## Al2 Pd1 Zr1 [#63]
MS2 results
near-Fermi-level density of states (DOS, window half-width ≈ 0.2 eV): 0.408 states/eV per atom

## Au1 Ti5 [#65]
DFT-r2SCAN results
mass per unit volume: 7.121 g cm⁻³
mean distance to the closest neighbouring atom: 2.842 Å
unit-cell parameter a: 4.077 Å
unit cell dimension b: 12.35 Å
length of lattice vector c: 4.042 Å
average distance from the Ti site to the atoms in its nearest-neighbour shell: 3.023 Å

## Ca1 Cd2 S4 Zn1 [#160]
SCAN+rVV10 results
remark: doubtful: the cell isn't fully relaxed
formation energy per atom: -1.12 eV atom⁻¹

## Al1 Ge1 Ti1 [#189], lattice fixed to that of ScAlGe
DFT-r2SCAN results
mean distance to the closest neighbouring atom: 2.614 Å
average of the 11 shortest interatomic distances from the Ti site: 2.972 Å

## Al2 As5 Ga1 In2 [#119]
DFT-PBEsol results
c13: 49.25 GPa
c33: 94.23 GPa
c44: 43.87 GPa
VRH Poisson's ratio: 0.276
estimated Vickers hardness (empirical correlation): 5.118 GPa
polycrystalline longitudinal sound velocity: 4.744 km s⁻¹

## TiMo3Si2C6 [P3m1], +0.75% uniaxial strain along [0001]
r2SCAN+rVV10 results
calculated Eg: 0.00 eV

## MAX-phase Zr₂GaC
SevenNet-0 (machine-learned potential) results
volume per atom: 17.4 Å3/atom

## smithsonite (zinc carbonate)
DFT-r2SCAN results
remark: without LO-TO splitting
maximum zone-center phonon frequency (no LO-TO splitting): 1418 1/cm
lab value: highest zone-centre phonon = 1408 cm⁻¹ (powder, Raman)

## Cd1 Mg1 Se2 [#26]
DFT-HSE06 results
calculated min. direct gap: 2.550 eV

## Ta4Nb3 [P6/mmm], -2.4% biaxial strain in the (0001) plane
DFT-PBEsol results
volume per atom: 17.5 Å3/atom

## Ba6ZrSe5S3 [Fmm2]
optB88-vdW results
volume per atom: 36.2 Å3/atom

## B2 Ge1 Mg1 N4 [#121]
evGW0@r2SCAN results
calculated Eg: 4.69 eV

## BaS (barium sulfide) [#194]
evGW0@PBEsol results
calculated Eg: 3.30 eV
lab value: BaS (rock salt, Fm-3m): band gap = 3.78 eV (indirect)

## Y₂S₃ (yttrium sulfide) [#15]
vdW-DF3-opt1 results
formation energy per atom: -2.27 eV atom⁻¹
lab value: Y2S3 (P21/m): formation enthalpy = -1180 kJ/mol (298 K)

## In5 P1 Sb4 [#160], -1.5% (0001) biaxial strain
MACE-MPA-0 (machine-learned potential) results
volume per atom: 33.4 Å3/atom

## tetragonal potassium azide [#140], -2% axial strain in the [100] direction
DFT-r2SCAN results
strain energy: 0.866 meV per atom
uniaxial normal stress (compression negative): -0.850 GPa